Relaxed structures from a DFT study of interstitial Cr in BP (F-43m)

They can include metastable forms and reference structures, such as a clean host or a free molecule. Learned potentials proposed many of the starting structures, and made any amorphous part.

A periodic cell (B27CrP27), relaxed in DD-RSH-CAM:
55
Lattice="-6.8043 0 6.8043 0 6.8043 6.8043 -6.8043 6.8043 0" pbc="T T T"
B -2.256 2.254 0.018
B -4.548 4.545 0.018
B -6.804 6.803 0.002
B -2.25 0.01 2.262
B -4.535 2.267 2.275
B -0.01 2.251 2.262
B -2.269 4.534 2.276
B -6.795 4.55 2.262
B -4.554 6.79 2.262
P -3.402 3.4 3.403
P -5.674 5.67 3.397
P -7.934 7.934 3.397
B -4.536 4.536 4.543
B -6.805 6.802 4.543
B -9.072 9.07 4.543
B -4.544 0.009 4.552
B -6.794 2.259 4.552
B -0.01 4.541 4.551
B -9.035 4.571 4.581
B -2.261 6.791 4.551
B -4.571 9.032 4.583
P -5.671 3.398 5.67
P -7.927 5.679 5.683
P -3.399 5.669 5.671
P -10.209 7.935 5.67
P -5.683 7.926 5.683
P -7.936 10.207 5.67
B -4.547 2.256 6.797
B -6.802 4.529 6.816
B -2.257 4.544 6.798
B -9.077 6.805 6.816
B -4.531 6.8 6.815
B -6.807 9.076 6.816
P -7.937 3.396 7.937
P -10.211 5.669 7.937
P -5.673 5.671 7.935
P -12.475 7.936 7.932
P -7.935 7.934 7.936
P -3.396 7.935 7.938
P -10.206 10.204 7.85
P -5.672 10.21 7.937
P -7.937 12.474 7.93
B -4.561 4.563 9.047
B -9.049 9.044 9.043
B -6.804 6.802 9.089
P -7.938 5.668 10.209
P -10.22 7.851 10.201
P -5.67 7.937 10.209
P -12.557 10.194 10.201
Cr -10.205 10.205 10.185
P -7.855 10.217 10.202
P -10.194 12.559 10.2
P -7.941 7.938 12.468
P -12.472 12.47 12.469
P -10.206 10.203 12.561

A periodic cell (B27CrP27, charge -2, net moment 2 μB), relaxed in DD-RSH-CAM with forces of up to 0.10 eV/Å left:
55
Lattice="-6.8043 0 6.8043 0 6.8043 6.8043 -6.8043 6.8043 0" pbc="T T T"
B -2.268 2.267 0.01
B -4.536 4.534 0.01
B -6.804 6.803 0.003
B -4.535 2.267 2.273
B -6.8 4.541 2.27
B -2.269 4.533 2.273
B -9.063 6.81 2.269
B -4.546 6.794 2.269
B -6.809 9.064 2.27
P -3.402 3.4 3.403
P -5.677 5.673 3.395
P -7.932 7.932 3.395
B -6.8 2.269 4.548
B -4.54 4.537 4.543
B -11.338 6.808 4.549
B -6.804 6.803 4.545
B -2.27 6.797 4.548
B -9.069 9.068 4.543
B -6.809 11.336 4.547
B -9.021 4.59 4.616
B -4.584 9.016 4.618
P -5.672 3.398 5.671
P -7.928 5.678 5.675
P -3.4 5.669 5.67
P -10.208 7.935 5.671
P -5.679 7.928 5.675
P -7.936 10.207 5.67
B -4.541 2.262 6.802
B -6.802 4.537 6.815
B -2.263 4.539 6.802
B -9.069 6.804 6.815
B -4.539 6.8 6.814
B -6.806 9.068 6.814
P -7.936 3.395 7.933
P -10.212 5.67 7.933
P -5.67 5.669 7.936
P -12.475 7.937 7.933
P -7.937 7.936 7.936
P -3.396 7.935 7.933
P -10.206 10.204 7.864
P -5.673 10.21 7.932
P -7.938 12.472 7.932
B -4.575 4.582 9.039
B -9.036 9.02 9.038
B -6.804 6.803 9.08
P -7.938 5.669 10.21
P -10.215 7.869 10.192
P -5.67 7.936 10.211
P -12.537 10.197 10.194
Cr -10.206 10.205 10.204
P -7.876 10.213 10.196
P -10.196 12.54 10.194
P -7.945 7.944 12.467
P -10.207 10.204 12.529
P -12.468 12.465 12.467

A periodic cell (B27CrP27, charge +3, net moment 3 μB), relaxed in DD-RSH-CAM with forces of up to 0.21 eV/Å left:
55
Lattice="-6.8043 0 6.8043 0 6.8043 6.8043 -6.8043 6.8043 0" pbc="T T T"
B -2.243 2.241 0.029
B -4.561 4.56 0.029
B -6.804 6.802 0.016
B -2.249 0.016 2.255
B -0.017 2.246 2.256
B -4.533 2.271 2.279
B -2.271 4.53 2.279
B -6.787 4.555 2.256
B -4.555 6.785 2.255
P -3.402 3.4 3.399
P -5.667 5.665 3.406
P -7.942 7.939 3.405
B -2.271 2.271 4.536
B -4.533 4.53 4.536
B -6.804 6.803 4.52
B -4.564 0.021 4.571
B -6.783 2.24 4.57
B -9.008 4.599 4.595
B -0.021 4.561 4.57
B -2.24 6.78 4.571
B -4.6 9.006 4.595
P -5.664 3.407 5.665
P -7.902 5.704 5.697
P -3.41 5.662 5.664
P -10.198 7.943 5.664
P -5.707 7.901 5.697
P -7.944 10.198 5.665
B -4.559 2.243 6.794
B -6.808 4.514 6.804
B -2.246 4.557 6.794
B -9.091 6.799 6.804
B -4.517 6.806 6.804
B -6.801 9.09 6.804
P -10.206 10.204 7.828
P -7.94 3.407 7.943
P -10.197 5.666 7.943
P -5.706 5.703 7.892
P -12.477 7.933 7.938
P -7.902 7.901 7.892
P -3.411 7.939 7.943
P -5.669 10.197 7.942
P -7.935 12.476 7.938
B -4.602 4.6 8.998
B -9.006 9.005 8.998
B -6.804 6.802 9.091
P -7.94 5.665 10.195
P -10.195 7.824 10.211
P -5.668 7.94 10.195
P -12.583 10.215 10.211
Cr -10.206 10.205 10.222
P -7.829 10.194 10.211
P -10.217 12.585 10.211
P -7.931 7.929 12.484
P -12.482 12.481 12.484
P -10.206 10.205 12.595

A periodic cell (B27CrP27, charge +2, net moment 4 μB), relaxed in DD-RSH-CAM with forces of up to 0.22 eV/Å left:
55
Lattice="-6.8043 0 6.8043 0 6.8043 6.8043 -6.8043 6.8043 0" pbc="T T T"
B -6.815 6.813 0.025
B -2.256 2.257 0.058
B -4.57 4.566 0.058
B -2.261 0.031 2.272
B -4.548 2.281 2.296
B -0.017 2.258 2.274
B -2.277 4.542 2.296
B -6.809 4.564 2.274
B -4.564 6.791 2.273
P -3.413 3.411 3.414
P -5.684 5.676 3.415
P -7.946 7.95 3.415
B -2.278 2.28 4.549
B -4.548 4.542 4.549
B -6.815 6.813 4.546
B -4.57 0.033 4.578
B -6.807 2.258 4.578
B -9.037 4.61 4.637
B -0.019 4.564 4.578
B -2.256 6.789 4.578
B -4.593 9.017 4.637
P -5.683 3.415 5.675
P -7.918 5.708 5.711
P -3.42 5.675 5.674
P -5.712 7.919 5.711
P -10.21 7.952 5.674
P -7.948 10.211 5.675
B -4.567 2.257 6.793
B -6.815 4.533 6.822
B -2.259 4.565 6.793
B -9.1 6.81 6.821
B -4.531 6.817 6.821
B -6.815 9.094 6.822
P -10.217 10.215 7.822
P -5.711 5.712 7.913
P -12.482 7.943 7.947
P -7.919 7.915 7.913
P -7.952 12.488 7.947
P -7.943 3.416 7.961
P -10.21 5.677 7.96
P -3.42 7.95 7.96
P -5.687 10.21 7.961
B -4.592 4.611 8.999
B -9.038 9.016 8.999
B -6.815 6.813 9.099
P -7.945 5.675 10.214
P -10.212 7.832 10.224
P -5.686 7.952 10.214
P -12.576 10.219 10.225
Cr -10.217 10.216 10.231
P -7.859 10.212 10.225
P -10.222 12.598 10.224
P -7.951 7.944 12.497
P -12.483 12.487 12.497
P -10.217 10.216 12.629

A periodic cell (B27CrP27, net moment 2 μB), relaxed in DD-RSH-CAM with forces of up to 0.12 eV/Å left:
55
Lattice="-6.8043 0 6.8043 0 6.8043 6.8043 -6.8043 6.8043 0" pbc="T T T"
B -2.262 2.266 0.01
B -4.542 4.535 0.01
B -4.535 2.268 2.276
B -2.268 4.532 2.275
B -6.794 4.552 2.263
B -9.051 6.818 2.263
B -4.557 6.787 2.263
B -6.814 9.053 2.263
P -3.402 3.401 3.401
P -5.678 5.673 3.4
P -7.931 7.932 3.401
B -4.543 0.009 4.546
B -4.538 4.535 4.54
B -2.26 6.792 4.546
B -9.07 9.07 4.54
B -6.796 2.261 4.55
B -8.997 4.613 4.598
B -6.804 6.802 4.554
B -4.612 8.992 4.598
B -6.812 11.344 4.551
P -5.675 3.401 5.666
P -7.918 5.691 5.706
P -3.4 5.669 5.663
P -10.208 7.936 5.663
P -5.691 7.913 5.707
P -7.934 10.204 5.666
B -4.553 2.253 6.784
B -6.796 4.531 6.823
B -2.251 4.548 6.784
B -9.084 6.811 6.823
B -4.524 6.794 6.823
B -6.812 9.074 6.823
B -6.805 13.606 6.804
P -10.206 10.204 7.812
P -7.937 3.397 7.938
P -10.211 5.665 7.938
P -5.67 5.671 7.94
P -12.476 7.935 7.928
P -7.939 7.934 7.94
P -3.398 7.94 7.938
P -5.671 10.207 7.938
P -7.938 12.474 7.929
B -4.547 4.551 9.027
B -9.062 9.054 9.026
B -6.804 6.802 9.084
P -7.937 5.666 10.205
P -10.239 7.849 10.216
P -5.672 7.938 10.205
P -12.559 10.171 10.226
Cr -10.206 10.204 10.195
P -7.853 10.238 10.226
P -10.174 12.56 10.216
P -7.942 7.941 12.465
P -10.206 10.204 12.515
P -12.47 12.469 12.465

A periodic cell (B27CrP27, charge -1, net moment 3 μB), relaxed in DD-RSH-CAM:
55
Lattice="-6.8043 0 6.8043 0 6.8043 6.8043 -6.8043 6.8043 0" pbc="T T T"
B -6.804 6.803 0.003
B -4.533 2.267 2.272
B -0.016 2.254 2.269
B -6.788 4.546 2.269
B -2.272 4.533 2.272
B -9.053 6.813 2.269
B -4.555 6.792 2.269
P -3.402 3.4 3.402
P -5.675 5.674 3.401
P -7.933 7.931 3.401
B -4.542 0.005 4.545
B -6.791 2.267 4.549
B -4.536 4.537 4.544
B -2.263 6.795 4.544
B -9.072 9.068 4.544
B -6.818 11.338 4.549
B -8.986 4.615 4.596
B -6.804 6.803 4.554
B -4.622 8.99 4.597
P -5.672 3.403 5.67
P -7.92 5.687 5.694
P -3.396 5.67 5.669
P -10.213 7.935 5.668
P -5.688 7.918 5.694
P -7.936 10.202 5.67
B -9.068 2.272 6.81
B -4.55 2.259 6.796
B -6.799 4.536 6.821
B -2.254 4.541 6.796
B -9.077 6.807 6.819
B -4.531 6.798 6.819
B -6.809 9.069 6.821
B -4.541 11.334 6.811
P -10.206 10.204 7.835
P -7.938 3.398 7.935
P -10.214 5.668 7.934
P -5.67 5.673 7.934
P -12.478 7.938 7.933
P -7.938 7.932 7.934
P -3.394 7.937 7.934
P -5.671 10.207 7.935
P -7.934 12.471 7.933
B -4.578 4.56 9.033
B -9.03 9.045 9.033
B -6.804 6.802 9.083
P -7.94 5.666 10.206
P -10.234 7.859 10.21
P -5.669 7.939 10.206
P -12.559 10.183 10.21
Cr -10.206 10.205 10.209
P -7.854 10.226 10.21
P -10.179 12.55 10.21
P -7.94 7.944 12.462
P -10.206 10.205 12.505
P -12.473 12.465 12.463

A periodic cell (B27CrP27, charge +1, net moment 3 μB), relaxed in DD-RSH-CAM with forces of up to 0.14 eV/Å left:
55
Lattice="-6.8043 0 6.8043 0 6.8043 6.8043 -6.8043 6.8043 0" pbc="T T T"
B -2.264 2.271 0.04
B -4.562 4.552 0.04
B -6.815 6.814 0.027
B -2.267 0.03 2.275
B -4.549 2.28 2.295
B -0.016 2.268 2.276
B -2.277 4.543 2.295
B -6.809 4.555 2.275
B -4.56 6.792 2.274
P -3.413 3.411 3.415
P -5.684 5.675 3.413
P -7.946 7.952 3.413
B -6.816 6.813 4.548
B -4.563 0.028 4.575
B -6.806 2.266 4.581
B -2.278 2.28 4.554
B -4.548 4.543 4.554
B -9.025 4.615 4.615
B -2.263 6.794 4.575
B -4.604 9.009 4.616
B -6.824 11.361 4.581
P -5.684 3.414 5.682
P -7.925 5.708 5.708
P -3.414 5.676 5.678
P -5.707 7.918 5.708
P -10.216 7.951 5.678
P -7.946 10.212 5.682
B -4.567 2.261 6.795
B -6.813 4.543 6.829
B -2.259 4.561 6.795
B -9.097 6.815 6.829
B -4.533 6.812 6.828
B -6.818 9.083 6.829
P -10.218 10.216 7.816
P -5.696 5.7 7.934
P -12.482 7.946 7.949
P -7.935 7.928 7.936
P -7.952 12.485 7.949
P -7.945 3.415 7.956
P -10.214 5.672 7.954
P -3.416 7.955 7.954
P -5.685 10.211 7.956
B -4.566 4.58 9.004
B -9.064 9.049 9.007
B -6.815 6.813 9.102
P -7.944 5.675 10.22
P -10.224 7.845 10.23
P -5.686 7.951 10.22
P -12.568 10.208 10.245
Cr -10.216 10.214 10.209
P -7.861 10.225 10.245
P -10.213 12.584 10.229
P -7.951 7.946 12.493
P -12.483 12.485 12.493
P -10.218 10.215 12.571

A periodic cell (B27CrP27, charge +1, net moment 5 μB), relaxed in HSE06:
55
Lattice="-6.8043 0 6.8043 0 6.8043 6.8043 -6.8043 6.8043 0" pbc="T T T"
B -2.268 2.267 0.04
B -4.558 4.556 0.04
B -6.815 6.813 0.023
B -2.271 0.026 2.281
B -4.545 2.279 2.289
B -0.026 2.27 2.28
B -2.281 4.543 2.289
B -6.8 4.553 2.28
B -4.555 6.797 2.281
P -3.413 3.411 3.414
P -5.68 5.677 3.414
P -7.95 7.95 3.414
B -6.815 6.813 4.547
B -4.561 0.03 4.573
B -6.796 2.264 4.573
B -2.281 2.279 4.554
B -4.545 4.543 4.554
B -9.022 4.609 4.624
B -0.03 4.559 4.573
B -2.265 6.793 4.573
B -4.608 9.018 4.624
P -5.677 3.413 5.683
P -7.926 5.702 5.699
P -3.415 5.675 5.683
P -5.704 7.925 5.699
P -10.215 7.952 5.683
P -7.953 10.213 5.683
B -4.559 2.266 6.811
B -6.817 4.542 6.821
B -2.267 4.556 6.811
B -9.086 6.811 6.821
B -4.544 6.815 6.821
B -6.813 9.085 6.821
P -5.706 5.704 7.921
P -7.924 7.923 7.921
P -10.217 10.215 7.862
P -7.948 3.414 7.952
P -10.214 5.679 7.952
P -12.486 7.946 7.956
P -3.416 7.947 7.952
P -5.682 10.213 7.952
P -7.948 12.485 7.955
B -4.616 4.617 9.027
B -9.014 9.01 9.027
B -6.815 6.813 9.094
P -7.951 5.677 10.216
P -10.207 7.853 10.219
P -5.68 7.95 10.216
P -12.577 10.226 10.219
Cr -10.217 10.215 10.227
P -7.858 10.205 10.219
P -10.227 12.578 10.22
P -7.95 7.948 12.491
P -12.484 12.482 12.491
P -10.217 10.216 12.583

A periodic cell (B27CrP27, charge -1, net moment 3 μB), relaxed in HSE06 with forces of up to 0.16 eV/Å left:
55
Lattice="-6.8043 0 6.8043 0 6.8043 6.8043 -6.8043 6.8043 0" pbc="T T T"
B -4.532 2.267 2.271
B -6.794 4.542 2.273
B -2.272 4.533 2.271
B -9.061 6.808 2.275
B -4.547 6.796 2.275
B -6.815 9.064 2.273
P -3.402 3.4 3.402
P -5.676 5.675 3.4
P -7.932 7.93 3.4
B -4.538 0.005 4.539
B -6.793 2.269 4.544
B -4.536 4.538 4.542
B -0.011 4.532 4.543
B -2.267 6.795 4.538
B -9.072 9.067 4.543
B -8.985 4.613 4.603
B -6.804 6.802 4.553
B -4.624 8.992 4.603
P -5.671 3.401 5.67
P -7.921 5.685 5.696
P -3.397 5.67 5.67
P -10.212 7.935 5.669
P -5.688 7.92 5.696
P -7.936 10.204 5.671
B -9.074 2.275 6.804
B -4.548 2.261 6.799
B -6.798 4.536 6.822
B -9.075 6.808 6.819
B -4.534 6.797 6.819
B -6.81 9.068 6.822
B -9.061 11.344 6.799
B -4.534 11.33 6.804
P -10.206 10.204 7.848
P -7.939 3.396 7.934
P -10.214 5.668 7.933
P -5.666 5.668 7.938
P -12.477 7.936 7.937
P -7.942 7.936 7.938
P -3.393 7.936 7.933
P -5.67 10.21 7.934
P -7.935 12.474 7.936
B -4.58 4.56 9.037
B -9.029 9.045 9.037
B -6.804 6.803 9.075
P -7.938 5.667 10.204
P -10.229 7.878 10.213
P -5.67 7.938 10.205
P -12.539 10.185 10.212
Cr -10.206 10.205 10.205
P -7.873 10.223 10.212
P -10.183 12.531 10.213
P -7.945 7.945 12.46
P -10.206 10.205 12.485
P -12.468 12.463 12.46
B -6.804 6.803 13.606

A periodic cell (B27CrP27, charge +1, net moment 1 μB), relaxed in DD-RSH-CAM:
55
Lattice="-6.8043 0 6.8043 0 6.8043 6.8043 -6.8043 6.8043 0" pbc="T T T"
B -0.011 0.009 0.018
B -2.265 2.266 0.022
B -4.56 4.557 0.022
B -2.255 0.024 2.273
B -4.546 2.279 2.291
B -0.026 2.255 2.273
B -2.28 4.544 2.291
B -6.799 4.568 2.273
B -4.57 6.799 2.273
P -3.413 3.411 3.414
P -5.683 5.682 3.418
P -7.947 7.945 3.418
B -4.559 0.019 4.564
B -6.805 2.267 4.565
B -2.281 2.279 4.555
B -4.545 4.544 4.555
B -9.008 4.62 4.601
B -0.02 4.556 4.565
B -6.816 6.813 4.564
B -2.267 6.804 4.564
B -4.623 9.007 4.604
P -5.683 3.412 5.678
P -7.923 5.703 5.732
P -3.412 5.681 5.677
P -10.218 7.945 5.677
P -5.709 7.922 5.732
P -7.946 10.215 5.678
B -4.567 2.258 6.797
B -6.805 4.534 6.84
B -2.259 4.564 6.797
B -9.096 6.823 6.838
B -4.535 6.803 6.838
B -6.825 9.093 6.84
P -10.217 10.216 7.817
P -12.488 7.946 7.943
P -7.946 12.485 7.943
P -7.952 3.409 7.953
P -10.219 5.676 7.952
P -5.685 5.685 7.954
P -7.945 7.941 7.954
P -3.411 7.951 7.952
P -5.678 10.218 7.953
B -4.562 4.555 9.041
B -9.066 9.073 9.041
B -6.815 6.813 9.106
P -7.95 5.677 10.219
P -10.258 7.857 10.242
P -5.68 7.949 10.219
P -12.576 10.178 10.239
Cr -10.217 10.216 10.186
P -7.857 10.252 10.239
P -10.177 12.576 10.241
P -7.946 7.945 12.481
P -10.218 10.214 12.547
P -12.488 12.486 12.481

A periodic cell (B27CrP27, charge +1, net moment 5 μB), relaxed in DD-RSH-CAM with forces of up to 0.18 eV/Å left:
55
Lattice="-6.8043 0 6.8043 0 6.8043 6.8043 -6.8043 6.8043 0" pbc="T T T"
B -2.265 2.263 0.039
B -4.561 4.559 0.038
B -6.815 6.814 0.027
B -2.267 0.03 2.279
B -4.548 2.277 2.29
B -0.03 2.266 2.279
B -2.278 4.545 2.29
B -6.796 4.557 2.279
B -4.558 6.793 2.279
P -3.413 3.411 3.412
P -5.679 5.677 3.416
P -7.951 7.95 3.416
B -4.563 0.029 4.574
B -6.796 2.262 4.575
B -2.281 2.28 4.555
B -4.545 4.543 4.554
B -9.021 4.611 4.625
B -0.03 4.56 4.574
B -6.815 6.813 4.552
B -2.263 6.793 4.574
B -4.61 9.016 4.626
P -5.679 3.414 5.681
P -7.927 5.702 5.702
P -3.415 5.677 5.681
P -10.215 7.95 5.68
P -5.704 7.925 5.702
P -7.951 10.213 5.681
B -4.56 2.265 6.805
B -6.817 4.542 6.824
B -2.266 4.557 6.805
B -9.086 6.812 6.823
B -4.544 6.815 6.823
B -6.813 9.084 6.824
P -10.217 10.215 7.85
P -5.703 5.701 7.923
P -7.927 7.925 7.923
P -7.951 3.412 7.952
P -10.216 5.676 7.951
P -12.485 7.948 7.953
P -3.414 7.95 7.952
P -5.679 10.215 7.952
P -7.949 12.483 7.953
B -4.616 4.616 9.026
B -9.014 9.011 9.026
B -6.815 6.813 9.09
P -7.948 5.679 10.217
P -10.21 7.844 10.218
P -5.682 7.948 10.217
P -12.586 10.222 10.218
Cr -10.217 10.215 10.235
P -7.848 10.209 10.218
P -10.225 12.587 10.217
P -7.947 7.945 12.491
P -12.488 12.486 12.491
P -10.217 10.215 12.591

A periodic cell (B27CrP27, charge -1, net moment 1 μB), relaxed in DD-RSH-CAM with forces of up to 0.11 eV/Å left:
55
Lattice="-6.8043 0 6.8043 0 6.8043 6.8043 -6.8043 6.8043 0" pbc="T T T"
B -2.265 2.264 0.018
B -4.539 4.537 0.018
B -6.804 6.803 0.002
B -2.255 0.007 2.263
B -4.536 2.266 2.275
B -6.801 4.545 2.264
B -2.269 4.534 2.276
B -4.548 6.793 2.263
B -6.808 9.06 2.263
P -3.402 3.4 3.402
P -5.675 5.671 3.394
P -7.933 7.934 3.394
B -4.538 4.536 4.54
B -6.804 6.802 4.541
B -2.265 6.796 4.55
B -9.07 9.07 4.541
B -6.802 2.262 4.551
B -9.03 4.577 4.613
B -11.344 6.809 4.55
B -4.577 9.028 4.613
B -6.806 11.343 4.55
P -5.672 3.398 5.667
P -7.926 5.681 5.68
P -3.401 5.669 5.668
P -10.208 7.936 5.667
P -5.683 7.925 5.68
P -7.936 10.207 5.668
B -4.542 2.26 6.794
B -6.801 4.532 6.813
B -2.262 4.54 6.794
B -9.076 6.807 6.814
B -4.533 6.799 6.813
B -6.808 9.073 6.813
P -7.935 3.398 7.935
P -10.209 5.67 7.935
P -5.671 5.667 7.936
P -12.472 7.937 7.928
P -7.937 7.938 7.936
P -3.399 7.934 7.935
P -10.207 10.205 7.859
P -5.673 10.207 7.935
P -7.94 12.472 7.928
B -4.557 4.57 9.041
B -9.052 9.036 9.04
B -6.804 6.802 9.078
P -7.935 5.67 10.208
P -10.218 7.862 10.198
P -5.673 7.935 10.208
P -12.544 10.192 10.203
Cr -10.206 10.205 10.202
P -7.869 10.217 10.204
P -10.195 12.547 10.198
P -7.946 7.941 12.473
P -10.206 10.204 12.544
P -12.467 12.467 12.473
